AgAuZnGa [F-43m] was studied in DFT (r2SCAN), where its per-atom electron population of the occupied Ag(4d) states equals 9.8, its occupied Ag 4d band center relative to the Fermi level equals -5.68 eV, its per-atom electron population of the occupied Au(5d) states equals 9.7, its occupied Au 5d band center relative to the Fermi level equals -5.44 eV, its per-atom electron population of the occupied Zn(3d) states equals 10 and its occupied Zn 3d band center relative to the Fermi level equals -8.12 eV.
Within DFT (r2SCAN), ScAuGa [#187] is found to have a per-atom electron population of the occupied Ga(4p) states of 2.7 and an occupied Ga 4p band center relative to the Fermi level of -2.96 eV.
CoRuIr [Cmcm] was studied in DFT (r2SCAN), where its ⟨V_Bader⟩(Co) equals 10.4 Å^3, its ⟨V_Bader⟩(Ru) equals 13.0 Å^3 and its ⟨V_Bader⟩(Ir) equals 15.6 Å^3.
Cs2FeCl4 [#139] was studied in hybrid DFT (HSE06), where its calculated minimum direct band gap equals 4.08 eV.
Experiment gives C8H6BrNS2 (P21) a volume of 12.39 Å³/atom (100 K, diffraction). C8H6BrNS2 [#4] was studied in r2SCAN+rVV10, where its cell volume per atom equals 12 A^3/atom.
Within DFT (r2SCAN), CaMg3Zn [#11] is found to have a ρ × λ (worst axis) of 20.2 ×10⁻¹⁶ Ω m².
In experiments on La2Ir3Ge5 (Ibam), the band gap is 0 eV (a metal, no gap). La2Ir3Ge5 [#72] was studied in DFT (r2SCAN), where its calculated electronic band gap Eg with SOC included equals 0.00 eV.
Ba2LaMoO6 [#12] was studied in r2SCAN+U, where its cell volume per atom equals 16 A^3/atom.